According to r2SCAN, TiNbWAl in F-43m has a lattice constant a of 6.404 Å, a density of 8.894 g/cm³, a mean distance to the nearest neighbour of 2.773 Å and a shortest distance between two atoms of 2.773 Å.
At the r2SCAN level, In2Ga3PSb4 in Cm shows a lattice constant a of 7.562 Å, a lattice constant b of 4.366 Å and a lattice constant c of 18.09 Å.
At the r2SCAN level, ThPtIn in P-62m shows a lattice constant a of 7.592 Å and a lattice constant c of 4.197 Å. When it is measured, a = 7.535 Å (Fe2P type, along a).
At the r2SCAN level, a Hg-on-Cd substitution (site 2 of 3) in Cd3Zn2S3Te2 in Cm (1 of 9 replaced) shows a lattice constant a of 13.98 Å, a lattice constant b of 4.208 Å, a lattice constant c of 10.31 Å, a mean distance from the doped site to its 4 nearest neighbours of 2.649 Å and a change in volume per atom of 0.130 %.
At the r2SCAN level, a Zr-on-Ni substitution (8-fold site) in Ti3Ni4 in R-3 (Zr doping level: 6.25%) shows a lattice constant a of 11.25 Å, a lattice constant c of 5.065 Å, a mean distance from the doped site to its 8 nearest neighbours of 2.648 Å and a change in volume per atom of 2.885 %.
At the HSE06 level, a Mg-on-Mn substitution in Cs2MnF5 in P4/mmm (1 of 4 replaced) (remark: not the ground state) shows a lattice constant a of 6.586 Å, a lattice constant c of 4.156 Å, a mean distance from the doped site to its 4 nearest neighbours of 1.990 Å and a change in volume per atom of 0.615 %.
According to r2SCAN+D3(BJ), Zn substituting for Ag in AgNCO in Cmcm (8.33% Zn) has a lattice constant a of 3.525 Å, a lattice constant b of 10.80 Å, a lattice constant c of 6.027 Å, a mean distance from the doped site to its 2 nearest neighbours of 1.987 Å and a change in volume per atom of -2.432 %.
At the r2SCAN level, WSi in P4/nmm shows a lattice constant a of 3.167 Å, a lattice constant c of 5.578 Å, a density of 12.58 g/cm³, a mean distance to the nearest neighbour of 2.567 Å and a shortest distance between two atoms of 2.567 Å.
At the r2SCAN level, MgHfZn2 in P4/mmm shows a lattice constant a of 4.483 Å, a lattice constant c of 3.438 Å, a density of 8.014 g/cm³, a mean distance to the nearest neighbour of 2.825 Å and a mean distance from Zn to its 14 nearest neighbours of 3.011 Å.
At the rVV10 level, PdSe2 in P21/c shows a lattice constant a of 4.260 Å, a lattice constant b of 5.881 Å and a lattice constant c of 6.023 Å.
At the r2SCAN level, AuCu3 in P63/mmc shows a lattice constant a of 5.295 Å and a lattice constant c of 4.290 Å.
According to r2SCAN, a F-on-O substitution in Cs2Rb2OBr2 in I4/mmm (1 of 5 replaced) has a lattice constant a of 5.531 Å, a lattice constant c of 18.07 Å, a mean distance from the doped site to its 6 nearest neighbours of 2.889 Å and a change in volume per atom of 1.109 %.
According to r2SCAN, Ag5Pb2O6 in P-31m has a lattice constant a of 5.956 Å and a lattice constant c of 6.469 Å. In the lab, it shows a = 5.932, c = 6.41 Å (hexagonal layered, Kagome silver layers, powder, diffraction).
According to r2SCAN, Si7C3 in I-4m2 has a lattice constant a of 3.358 Å and a lattice constant c of 24.21 Å.
At the r2SCAN level, TaCrGaC in P-6m2 shows a lattice constant a of 3.024 Å and a lattice constant c of 13.12 Å.
According to r2SCAN, La2Au3Al4Si2 in Cmmm has a lattice constant a of 4.290 Å, a lattice constant b of 23.96 Å and a lattice constant c of 4.340 Å.
According to r2SCAN, an As-on-Bi substitution in hexagonal K3Bi in P63/mmc (1 of 6 replaced) has a lattice constant a of 6.116 Å, a lattice constant c of 10.85 Å, a mean distance from the doped site to its 11 nearest neighbours of 3.723 Å and a change in volume per atom of -2.875 %.
According to r2SCAN, an In-on-Mg substitution in MgZnS2 in P-4m2 (1 of 8 replaced) has a lattice constant a of 3.919 Å, a lattice constant c of 5.603 Å, a mean distance from the doped site to its 4 nearest neighbours of 2.638 Å and a change in volume per atom of 1.985 %.
At the r2SCAN level, InGa2P3 in P2 shows a lattice constant a of 5.597 Å, a lattice constant b of 5.616 Å and a lattice constant c of 8.847 Å.
According to r2SCAN, As substituting for Se in AgZn2AlSe4 in I-42m (1 in 16) has a lattice constant a of 5.795 Å, a lattice constant c of 11.27 Å, a mean distance from the doped site to its 4 nearest neighbours of 2.450 Å and a change in volume per atom of -0.037 %.
At the r2SCAN level, Al substituting for Ga in Ca3Mg2Ga in C2/m (1 in 6) shows a lattice constant a of 5.396 Å, a lattice constant b of 16.31 Å, a lattice constant c of 7.800 Å, a mean distance from the doped site to its 14 nearest neighbours of 3.526 Å and a change in volume per atom of 0.396 %.
At the r2SCAN level, a Zr-on-Ti substitution in TiRh5 in Cmmm (1 of 6 replaced) shows a lattice constant a of 3.814 Å, a lattice constant b of 11.54 Å, a lattice constant c of 3.826 Å, a mean distance from the doped site to its 12 nearest neighbours of 2.747 Å and a change in volume per atom of 1.049 %.
At the r2SCAN level, Th3P4-type La3S4 shows a lattice constant a of 8.759 Å. In the lab, La3S4 (I-43d) shows a = 8.748 Å (Th3P4 type).
According to HSE06, S substituting for O (3-fold site) in fergusonite LuNbO4 in C2/c (1 in 16) has a lattice constant a of 7.123 Å, a lattice constant b of 11.13 Å, a lattice constant c of 5.105 Å, a mean distance from the doped site to its nearest neighbour of 2.331 Å and a change in volume per atom of 5.089 %.